At the PET-OMat-S (machine-learned potential) level, InAlN2 (R3m) (remark: without LO-TO splitting) shows an ω_max(Γ) of 704 cm^-1.
According to LDA (VWN), CoPd₃Ni₂ (C2/m, monoclinic) has an electronic density of states near the Fermi level (within about 0.2 eV) of 1.290 states/eV per atom, a spin polarization near E_F of -72.10 % and a largest atomic spin magnetic moment of 1.929 μ_B.
According to AM05, rock-salt hafnium carbide has an electronic density of states near the Fermi level (within about 0.2 eV) of 0.146 states/eV per atom, a direction-averaged ω_p of 3.570 eV and a ρ_0λ averaged over transport directions of 26.66 10⁻¹⁶ Ω m².
According to DFT (PBEsol), Cs₂AuAsCl₆ (Fm3̄m, cubic) has a lattice parameter a of 10.29 Å, a calculated density of 4.571 g cm⁻³ and a mean nearest-neighbor separation of 2.746 Å.
At the DFT (PBEsol) level, TaW₂MoP₄ (Cm, monoclinic) shows an enthalpy of formation of -0.68 eV/atom.
At the LDA (VWN) level, ZrTi₂NbO₈ (P1̄, triclinic) shows a largest atomic spin magnetic moment of 0.000 μ_B.
At the MACE-MPA-0 (machine-learned potential) level, Hf₂ZrSiO₈ (Pmm2, orthorhombic) shows a mean atomic volume of 11.0 Å³ per atom.
According to DFT (PBE), beta-cristobalite-type germanium dioxide (I4̄2d, tetragonal) has a mean atomic volume of 16.2 Å³ per atom. Experimentally, GeO2 (P42/mnm) has a volume of 9.21 Å³/atom (diffraction).
At the DFT (PBE) level, GaAlNP (P3m1, trigonal) shows an enthalpy of formation of -0.43 eV/atom.
At the DFT (r2SCAN) level, W₃NbGeSi₇ (I4mm, tetragonal) (remark: doubtful: it includes the strain energy of another functional's geometry) shows an enthalpy of formation of -0.27 eV/atom.
At the GW (G₀W₀@PBE) level, wurtzite BAs (P63mc) (+1.2% biaxial strain in the (0001) plane) shows a theoretical lowest direct band-gap energy E_dir of 2.451 eV. Experiment gives unstrained BAs (zinc blende, F-43m) a smallest direct gap of 4.12 eV (300 K, spectroscopic ellipsometry).
According to DFT (PBEsol), CuIn (Pm-3m) has a mean atomic volume of 16.7 Å³ per atom.
According to DFT (PBEsol), FeNiB₂ (I4̄m2, tetragonal) has a lattice parameter a of 2.926 Å, a cell length c of 14.55 Å, a calculated density of 7.256 g cm⁻³ and a mean nearest-neighbor separation of 1.939 Å.
According to PBE+D3(BJ), molybdenum trioxide (Ama2, orthorhombic) (fixed CrO₃ cell) has a mean nearest-neighbor separation of 1.733 Å and an average Mo-site bond length (4 nearest neighbors) of 1.776 Å.
According to DFT (PBE), NdCo4B4 (P42/n) has a mean atomic volume of 10.5 Å³ per atom. As measured, it has a volume of 10.61 Å³/atom (diffraction).
At the DFT (PBEsol) level, Cu6FeGeS8 (F-43m) (-0.8% biaxial strain in the (001) plane) shows a mean atomic volume of 17.3 Å³ per atom.
According to DFT (PBE), Hf₅Co₉As₇ (Amm2, orthorhombic) has a largest atomic spin magnetic moment of 1.360 μ_B.
According to DFT (PBEsol), NaSnSb (P6₃mc, hexagonal) has a bulk elastic modulus of 24 GPa.
At the revPBE level, sodium metasilicate (Cmc2₁, orthorhombic) ((010) in-plane biaxial strain of -2.4%) (remark: doubtful) shows a direction-averaged hole mass m_h (harmonic mean) of 3.267 m₀.
At the GW (G₀W₀@PBE) level, InAu7O4 (C2/m) shows a theoretical lowest direct band-gap energy E_dir of 1.032 eV.
According to MACE-MPA-0+D3(BJ) (machine-learned potential), zinc-blende GaP (F-43m) has a mean atomic volume of 20.2 Å³ per atom. When GaP (F-43m) is measured, the volume is 20.24 Å³/atom (diffraction).
At the DFT-LDA level, TlSe-type InGaSe2 (I4/mcm) (+1.5% biaxial strain in the (110) plane) shows an energy relative to the unstrained structure of 2.576 meV per atom and an average in-plane normal stress (+ tensile, − compressive) of 1.126 GPa.
At the PBE0@PBE level, Li₂TaNbO₆ (C2, monoclinic) (under uniaxial strain of +1% in the [010] direction) shows a theoretical E_g of 6.46 eV.
According to TPSS, Hf₄PtZn (C2/m, monoclinic) (fixed Hf₄PtCd cell) has an electronic density of states near the Fermi level (within about 0.2 eV) of 0.643 states/eV per atom.
At the PET-OMat-S (machine-learned potential) level, Cs₅ClBr₄ (I4/m, tetragonal) (+3% [100]/[001] shear strain) shows an energy relative to the unstrained structure of 0.471 meV per atom and a shearing stress of 0.102 GPa.
According to DFT (PBEsol), rhombohedral BiFeO3 (R3c) (+1.2% biaxial strain in the (0001) plane) (remark: doubtful) has an electron band mass of 3.28 m₀.
At the DFT (r2SCAN) level, HfMoN₂ (P4/mmm, tetragonal) shows a mean atomic volume of 10.9 Å³ per atom.
According to DFT (PBEsol), Ba₂RuSnO₆ (C2/m, monoclinic) (fixed Sr₂RuSnO₆ cell) has an electronic density of states near the Fermi level (within about 0.2 eV) of 0.420 states/eV per atom, a spin polarization near E_F of -93.69 % and a largest atomic spin magnetic moment of 1.328 μ_B.
According to DFT (r2SCAN), cubic perovskite potassium zinc fluoride (under uniaxial strain of -0.75% in the [001] direction) has a theoretical lowest direct band-gap energy E_dir of 6.588 eV.
According to DFT (PBE), Pb₂HfTiO₆ (P4/mmm, tetragonal) has an enthalpy of formation of -2.35 eV/atom.
At the DFT (PBEsol) level, α-cesium antimony chloride (P321, trigonal) shows a direction-averaged hole mass m_h (harmonic mean) of 0.905 m₀.
According to DFT (PBEsol), NaAs (P2₁2₁2₁, orthorhombic) (under 1 GPa pressure) (remark: doubtful: the cell may not be fully relaxed) has a theoretical E_g of 0.58 eV.